First-principles data

Within GGA-PBEsol, rhombohedral GeTe (P = 1.5 GPa) (remark: without LO-TO splitting) is found to have a highest zone-center phonon of 116 cm-1. Measurements on GeTe (rhombohedral ferroelectric, R3m) at ambient pressure find a highest zone-centre phonon of 127 cm⁻¹ (Raman scattering).
Within PBE+D3(BJ), LiAlH4 in I41/a (-1% uniaxial strain along [001]) is found to have a calculated band gap of 3.8 eV.
Within MACE-MPA-0 (machine-learned potential), LiSbZr2O6 in P4/mmm is found to have a lowest optical phonon at the zone centre (negative if imaginary) of -252.3 cm⁻¹.
Cd5Zn3S8 in Cm, monoclinic was studied in MACE-MPA-0+D3(BJ) (machine-learned potential), where its formation energy equals -0.7 eV/atom.
Within GGA-PBEsol, HfZrN2 in P4/mmm, tetragonal is found to have a bulk modulus of 280 GPa.
L10 NiCu (-0.5% [110] uniaxial strain) was studied in MEAM (force field), where its volume equals 11 Å³/atom.
Within MACE-MPA-0 (machine-learned potential), Na2Pt in P63/mmc, hexagonal is found to have a lowest optical phonon at the zone centre (negative if imaginary) of -35.92 cm⁻¹.
Within r²SCAN, Ag2MgHgAs2S6 in P1, triclinic is found to have a calculated smallest direct gap of 1.850 eV.
Within vdW-DF-C09, HfVS4 in P-6m2, hexagonal (ferromagnetically ordered) is found to have a density of states within about 0.4 eV of the Fermi level of 0.403 states/eV per atom, a spin polarisation near the Fermi level of -16.50 % and a largest spin moment on one atom of 0.643 μB.
alpha-quartz SiO2 (biaxially strained by -3% in the (0001) plane, cell otherwise fixed) was studied in PET-MAD-S 1.6 (machine-learned potential) (remark: without LO-TO splitting), where its highest zone-center phonon equals 1117 cm-1. Measurements on unstrained SiO2 (P3221) find a highest zone-centre phonon of 1157 cm⁻¹ (1.5 K, infrared reflectivity fit).
Cd4SSe2Te in P3m1, trigonal (P3m1-type order, 30% pairs of dissimilar atoms) was studied in Stillinger-Weber (force field), where its volume equals 28 Å³/atom.
Within r²SCAN, Y2GeSiO7 in Pm, monoclinic is found to have a calculated smallest direct gap of 4.770 eV.
Within GFN1-xTB (tight binding), Ge3C in R3m, rhombohedral is found to have a density of states within about 0.2 eV of the Fermi level of 0.126 states/eV per atom, a shear modulus (Hill average) of 28.31 GPa, a Young's modulus (Hill average) of 77.14 GPa, an elastic constant C11 of 117.2 GPa, an elastic constant C12 of 87.95 GPa and an elastic constant C13 of 60.28 GPa.
Within GGA-PBEsol, HfTi2Nb2N5 in R-3m, rhombohedral (+1.2% [11-20] uniaxial strain) is found to have a volume of 10 Å³/atom.
Within HSE, Cu2ZnSnS4 in I-4 is found to have a calculated smallest direct gap of 1.317 eV.
Within r²SCAN, Cd2Be2ZnTe5 in R3m, rhombohedral is found to have a formation energy of -0.5 eV/atom.
wurtzite AlN in P63mc was studied in AM05 (remark: without LO-TO splitting), where its highest zone-center phonon equals 718 cm-1. Experiment gives AlN (F-43m) a highest zone-centre phonon of 646 cm⁻¹ (film, infrared spectroscopic ellipsometry).
Within GGA-PBE, a sheet of Al4Te2SeS is found to have a calculated smallest direct gap of 1.412 eV.
Within r²SCAN, IrSb3 in Im-3 is found to have a shear modulus (Hill average) of 68.89 GPa, a Young's modulus (Hill average) of 170.5 GPa, an elastic constant C11 of 219.6 GPa, an elastic constant C12 of 52.61 GPa and an elastic constant C44 of 60.58 GPa.
CuSbOSe in R3m, rhombohedral was studied in PBE+U (remark: doubtful), where its electron effective mass equals 0.82 m_e.
Within SevenNet-0 (machine-learned potential), ScAlB2N4 in Pm, monoclinic (-1% [001] uniaxial strain) is found to have a volume of 9 Å³/atom.
Within GGA-PBEsol, NiAl5 in C2/m is found to have a density of states within about 0.2 eV of the Fermi level of 0.384 states/eV per atom.
Within GFN1-xTB (tight binding), W2SSe3 in P-3m1 (P-3m1 order with 5% unlike pairs) is found to have an energy relative to the P-3m1 order with 20% unlike pairs of 2.895 meV/atom.
Within GGA-PBE, Cd3S2Se in P3m1 (-1% biaxial strain in the (0001) plane) is found to have a strain normal to the (0001) plane of 0.848 %.